Simulation summary

Calculations on the (112̄0) surface plane of GaAlAsSb (P3m1) (6.3 Å film) with HSE06 yield a computed smallest direct gap of 1.580 eV. With GGA-PBEsol, we obtain for AgMg₂GaS₄ (Pmn2₁) an energy of formation of -0.97 eV per atom. Calculations on the Ge_Te (q = 0) defect (next to 6 Ge) in ScGe₂SbTe₅ (P3m1) (36-atom cell, from the pure elements) with SevenNet-l3i5 (machine-learned potential) (remark: doubtful: it includes the strain energy of another functional's geometry) yield a defect formation energy of 1.00 eV. With r²SCAN, we obtain for the (112̄0) surface plane of silver cobalt oxide (R3̄m) (4.3 Å film) an ionization potential of 4.83 eV. With PET-OMat-S (machine-learned potential), we obtain for a neutral S-on-Ge antisite (next to 1 S and 2 Se) in a sheet of Ge2SSe (32-atom cell, from the pure elements) (remark: doubtful: it relaxed to a cell whose proportions differ from the given one's by over 8%) a defect formation energy of 1.63 eV. With GGA-PBEsol, we obtain for a neutral Ni vacancy (site 6 of 8) in Ni8GeSi3 (Pm) (24-atom cell) a mean outward shift of the defect site's first shell of neighbours of -0.034 Å and a largest shift of a host atom of 0.162 Å. With WC, we obtain for the (112̄0) surface plane of BaPbH₆ (R3̄m) (3.6 Å film) an electron affinity of 3.45 eV. With r2SCAN+rVV10, we obtain for the (010) surface plane of vanadium-gallium (Cmmm) (6.2 Å film) a computed band gap of 0.00 eV. In experiments on bulk V3Ga (Pm-3n), the band gap is 0 eV (a metal, no gap). With GGA-PBE, we obtain for a nanosheet of niobium disulfide (P6₃/mmc) (1 layer) a density of states within about 0.2 eV of the Fermi level of 0.839 states/eV per atom. Calculations on the (11-20) surface of MoN (P63/mmc) (4.3 Å film) with PET-OMat-S (machine-learned potential) yield a surface energy of 2.14 J/m². Calculations on SnAl₂GeO₆ (R3) with LDA yield a hole mass (harmonic mean over directions) of 1.643 m_e. Calculations on Ta₂NbVSe₁₆ (I422) with GGA-PBEsol yield a density of states within about 0.4 eV of the Fermi level of 0.264 states/eV per atom, a spin polarisation near the Fermi level of 12.95 %, a largest spin moment on one atom of 0.518 μB and an energy of mixing from TaNbSe8 and TaVSe8 in the P422 structure of -0.247 meV/atom. Calculations on a sheet of Na2ReIBr5 with GGA-PBE yield an ionization potential of 6.16 eV. With MACE-MPA-0 (machine-learned potential), we obtain for MnAsPO₆ (P312) a bulk modulus of 144 GPa. Calculations on the v_Pd (q = 0) defect in palladium (Fm3̄m) (27-atom cell) with r²SCAN (remark: doubtful) yield a density of states within about 0.4 eV of the Fermi level of 1.517 states/eV per atom. Calculations on a sheet of BiSbS3 (Cm) (2 layers) with r2SCAN+D3(BJ) (remark: doubtful) yield an electron affinity of 5.21 eV.